Hf6SnSi in Pm-3, #200
functional: HSE06 hybrid DFT
formation energy from the elements: -0.18 eV atom⁻¹

Nb2SSi in P6_3/mmc, #194
functional: DFT (PBEsol)
formation energy from the elements: -0.62 eV atom⁻¹

SrCu2Se4 in I4_1/a, #88, +1.2% biaxial strain parallel to (001)
functional: DFT (PBEsol)
average volume per atom: 24.1 A^3/atom

Ca3MgZn2N2As2 in Pm, #6
functional: PET-OMat-S (machine-learned potential)
bulk modulus: 55 GPa

Nb2W3Mo4 in P-3m1, #164
functional: MACE-MPA-0 (machine-learned potential)
remark: without LO-TO splitting
highest-frequency Γ mode without LO–TO splitting: 249 cm^-1

NaLi2Rh3S6 in R-3
functional: TASK
harmonic average of the effective mass of holes over crystal directions: 1.216 m_0

SbB4N5 in I-4, #82, using the AlB4N5 cell parameters
functional: SevenNet-l3i5 (machine-learned potential)
bulk modulus: 434 GPa

BaPdAuGa in R3m, #160, using the BaPdCuGa cell parameters
functional: r2SCAN meta-GGA
DOS near EF (about ±0.2 eV): 0.523 states/eV per atom
mean carrier speed at the Fermi energy: 5.934 10⁵ m/s
arithmetic mean of the Voigt and Reuss shear moduli: 24.49 GPa
Hill Young's modulus EH: 66.28 GPa
stiffness matrix element C11: 124.4 GPa
stiffness matrix element C12: 65.06 GPa

Co3Ni2AgIn2 in R3m, #160
functional: r2SCAN meta-GGA
average volume per atom: 14.2 A^3/atom

Pt7Ni in Fm-3m, #225, AFM, alternating (111) planes
functional: r2SCAN meta-GGA
remark: doubtful: it includes the strain energy of another functional's geometry
energy with respect to the ferromagnetically initialized state: -43.41 meV per Ni atom

MgAgAs-type TiPtGe, under uniaxial strain of -0.75% in the [110] direction
functional: TASK
harmonic average of the effective mass of holes over crystal directions: 0.591 m_0

FeCo3Si2 in Cm, #8, Cm configuration, 38% heteroatomic pairs
functional: HSE06 hybrid DFT
computed band-gap energy: 0.00 eV

SrMoO4 in I4_1/amd, #141
functional: r2SCAN meta-GGA
electron band mass: 1.22 m_0

Nb6CoPt in Pm-3, #200
functional: SCAN
DOS near EF (about ±0.2 eV): 0.731 states/eV per atom
spin polarization near EF: 13.06 %
highest spin magnetic moment among all atomic sites: 1.452 μ_B

C40 TaGe2
functional: HSE06 hybrid DFT
DOS near EF (about ±0.2 eV): 0.305 states/eV per atom
arithmetic mean of the Voigt and Reuss shear moduli: 122.6 GPa
Hill Young's modulus EH: 296.2 GPa
stiffness matrix element C11: 309.0 GPa
stiffness matrix element C12: 80.39 GPa
stiffness matrix element C13: 80.13 GPa

Sn3GeN2 in P6_3/mmc, #194
functional: DFT (PBEsol)
DOS near EF (about ±0.4 eV): 0.352 states/eV per atom

Cd6MgZnS6Se2 in Fmm2
functional: r2SCAN meta-GGA
longest Zn bond length in the first coordination shell: 2.367 Å

Hf6GeAs2 in P3, #143
functional: r2SCAN meta-GGA
formation energy from the elements: -0.79 eV atom⁻¹

Cs2AuH5 in I4mm, #107
functional: TASK
electron band mass: 0.96 m_0

CaZrSeO6 in P312, #149, +1.6% biaxial strain in (11-20), no Poisson relaxation
functional: HSE06 hybrid DFT
computed smallest valence-to-conduction band gap at the same k-point: 4.004 eV
strain energy: 4.520 meV/atom
mean biaxial stress (tension positive): 3.504 GPa

CBrAs in R3m, #160, -0.5% biaxial strain parallel to (0001)
functional: DFT-LDA
electron band mass: 0.76 m_0

ZrGeO4 in P2_1/c, #14
functional: MACE-MPA-0 (machine-learned potential)
formation energy from the elements: -2.56 eV atom⁻¹

Y2Co2CIn2 in C2/m, #12
functional: DFT-LDA
DOS near EF (about ±0.2 eV): 0.638 states/eV per atom

MnCoPd2Ni2 in P2/m, #10
functional: PET-OMat-S (machine-learned potential)
formation energy from the elements: -0.01 eV atom⁻¹

Sr2RhCoSi2 in P-4m2, #115
functional: r2SCAN meta-GGA
average volume per atom: 24.0 A^3/atom

Ca8Co in Fm-3m, #225, under uniaxial strain of -0.75% in the [110] direction
functional: HSE06 hybrid DFT
average volume per atom: 38.8 A^3/atom

CaNi2As2 in P4/nmm, -3% biaxial strain in the (001) plane
functional: r2SCAN meta-GGA
average volume per atom: 15.7 A^3/atom

C10H3Br2Cl2IN2 in P1, #1, at a pressure of 2 GPa
functional: SevenNet-0+D3(BJ) (machine-learned potential)
average volume per atom: 14.3 A^3/atom
measured: C10H3Br2Cl2IN2 (P1) at ambient pressure: volume 16.71 Å³/atom (110 K, diffraction)

Ni6AgCu in C2/m
functional: HSE06 hybrid DFT
remark: doubtful
formation energy from the elements: 0.01 eV atom⁻¹

GeSi5 in R32, #155
functional: DFT (PBEsol)
ΘD (elastic): 545.0 K

Ti8SiC3 in R-3m
functional: PET-OMat-S (machine-learned potential)
average volume per atom: 14.8 A^3/atom

TaS2H in R3m, #160
functional: DFT (PBEsol)
computed band-gap energy: 1.88 eV